Calculated properties

crystal, symmetry, system, functional, remark, result, experimental value
Sn2PtS6, R-3, "sheet, 2 layers", r2SCAN+D3(BJ), -, CBM depth below vacuum 4.73 eV, -
orthorhombic ZrSe, "Cmcm, #63", -, vdW-DF-cx, -, ΔEf -1.39 eV atom⁻¹, -
tetragonal Sc3Ir2Zn, "P4/mmm, #123", -, LDA, doubtful, D(E) averaged from about 0.2 eV below to about 0.2 eV above EF 0.371 states/eV per atom, -
rhombohedral Hf4TiV2N7, "R3m, #160", "zirconium dopant on a hafnium site (Zr_Hf) (site 4 of 4), 25% Zr", HSE06, not the ground state; doubtful, D(E) averaged from about 0.4 eV below to about 0.4 eV above EF 0.341 states/eV per atom, -
V15Co, Cmmm, "neutral V vacancy (site 3 of 7), 32-atom cell, Co-rich", r2SCAN+rVV10, -, formation energy E_f 2.25 eV, -
rhombohedral PtAgBi6, "R-3, #148", -, r²SCAN, -, cell parameter a 6.945 Å; c-axis length 16.84 Å, -
hexagonal Mn4AlSnC2, "P-6m2, #187", -, HISS, not the ground state, D(E) averaged from about 0.4 eV below to about 0.4 eV above EF 0.293 states/eV per atom; DOS spin polarization near EF 17.37 %; maximum spin magnetic moment on a single atom 3.468 μB, -
alpha-PbO2-type germania, "Pbcn, #60", "selenium dopant on an oxygen site (SeO), 1 in 16", optPBE-vdW, -, substitutional energy 6.39 eV, -
tetragonal V5Ga3, "I-4m2, #119", "(100) surface plane, 9.1 Å film", N12, -, vacuum work function 4.11 eV, -
CuAlSeTe, Cc, "(010) surface, 12.2 Å film", PBEsol, -, ionization energy 5.22 eV, -
tetragonal Y2CrAgC, "P4/mmm, #123", -, PBEsol+DMFT, -, largest lasting magnetic moment of any d shell in the paramagnetic regime 2.565 μB; largest instantaneous d-shell moment m_inst 3.007 μB, -
hexagonal La2PtAs2, "P6_3/mmc, #194", "bismuth dopant on an arsenic site (BiAs) (6-fold site), 1 in 12", PBEsol, -, substitutional energy 1.05 eV, -
monoclinic Cd4HgS3Te2, "Cm, #8", "antimony dopant on a tellurium site (SbTe) (site 1 of 2), 1 in 6", r²SCAN, -, cell parameter a 7.494 Å; lattice parameter b 4.327 Å; c-axis length 18.12 Å; average distance from the impurity site to the 4 nearest atoms 2.742 Å; change in average atomic volume -0.337 %, -
monoclinic HfZrTiPd4As4, "Pm, #6", "scandium dopant on a zirconium site (ScZr), 1 in 4", HSE06, -, calculated energy gap between occupied and unoccupied states 0.000 eV, -
tetragonal MnIr8, "I4/mmm, #139", "neutral iridium vacancy (VIr) (next to 11 Ir and 1 Mn), 27-atom cell", r²SCAN, -, D(E) averaged from about 0.4 eV below to about 0.4 eV above EF 0.911 states/eV per atom; DOS spin polarization near EF 1.92 %; maximum spin magnetic moment on a single atom 3.369 μB, -
AgCu2Al, P4mm, "(110) surface, 8.7 Å film", GAM, -, D(E) averaged from about 0.2 eV below to about 0.2 eV above EF 0.357 states/eV per atom, -
monoclinic Ga2AlN3, "Pm, #6", "neutral antisite aluminum on the gallium sublattice (AlGa) (site 3 of 4), 24-atom cell", PBEsol, -, calculated largest Eg near the Fermi energy 2.511 eV; calculated energy gap between occupied and unoccupied states 2.511 eV, "Ga2AlN3 (alloy, P63mc): band gap 4.09 eV (film, photoluminescence peak)"
rhombohedral CdZn4S2Te3, "R3m, #160", "(11-20) surface plane, 8.3 Å film", PET-OMAD-S (machine-learned potential), -, surface energy γ 0.28 J m⁻², -
triniobium octabromide (Nb3Br8), -, "hafnium dopant on a niobium site (HfNb) in a sheet, 1 in 9", r²SCAN, "doubtful: the average over energy may be far from the value at the Fermi level itself, and can even change the other way", D(E) averaged from about 0.4 eV below to about 0.4 eV above EF 0.222 states/eV per atom, -
monoclinic Ag3SbTe4, "C2/m, #12", "arsenic dopant on a tellurium site (AsTe) (next to 4 Ag and 2 Sb), 1 in 12", r²SCAN, -, substitutional energy 0.63 eV, -
cubic VRuRhZn, "F-43m, #216", "titanium dopant on a vanadium site (Ti_V), 1 in 8", PBEsol, -, substitutional energy -1.04 eV, -
HfWCr4, F-43m, "Cu substituting for Cr, 1 in 16", PBEsol, -, substitutional energy 0.62 eV, -
rhombohedral Ga3Al5P4As4, "R3m, #160", "neutral aluminum vacancy (VAl) (site 3 of 5), 48-atom cell", r²SCAN, -, average outward displacement of the defect's nearest neighbors 0.050 Å; maximum host-atom displacement 0.082 Å, -
tetragonal RuIr2Co, "P4/mmm, #123", "(110) surface plane, 3.8 Å film", PBEsol+DMFT, -, largest lasting magnetic moment of any d shell in the paramagnetic regime 0.915 μB; largest instantaneous d-shell moment m_inst 1.679 μB; quasiparticle mass renormalisation 1.630, -
hexagonal CoAl3, "P6_3/mmc, #194", "(0001) surface plane, 7.5 Å film", r2SCAN+rVV10, -, D(E) averaged from about 0.2 eV below to about 0.2 eV above EF 0.568 states/eV per atom, -
RbAgInCl6, C2, -, r²SCAN, -, cell volume per atom 31.3 Å^3/atom, -
chalcopyrite cadmium silicon arsenide, -, "selenium dopant on an arsenic site (SeAs), 1 in 16", r²SCAN, "doubtful: a missing or small moment may come from starting with too little spin, or none", calculated largest Eg near the Fermi energy 0.852 eV; calculated energy gap between occupied and unoccupied states 0.000 eV, "undoped CdSiAs2 (chalcopyrite, I-42d): band gap 1.55 eV"
tetragonal Ru4RhAl5, "P4/mmm, #123", -, HSE06, -, calculated band gap Eg 0.00 eV, -
MnFe2Ga, Immm, "(010) surface, 4.0 Å film", HISS, doubtful: it includes the strain energy of another functional's geometry, surface energy γ 1.22 J m⁻², -
monoclinic Ta6CoC3S6, "C2/m, #12", "neutral tantalum vacancy (VTa) (6-fold site), 32-atom cell", HSE06, -, D(E) averaged from about 0.4 eV below to about 0.4 eV above EF 0.237 states/eV per atom; DOS spin polarization near EF 2.26 %; net spin magnetisation per cell 5.035 μB; maximum spin magnetic moment on a single atom 2.477 μB, -
TaNi3, P63/mmc, "neutral Ta vacancy, 24-atom cell, Ni-rich", LDA, doubtful: it includes the strain energy of another functional's geometry, formation energy E_f 1.68 eV, -
La2Ir3Ga, R-3m, "neutral Ga vacancy, 24-atom cell", HSE06, -, D(E) averaged from about 0.4 eV below to about 0.4 eV above EF 0.434 states/eV per atom, -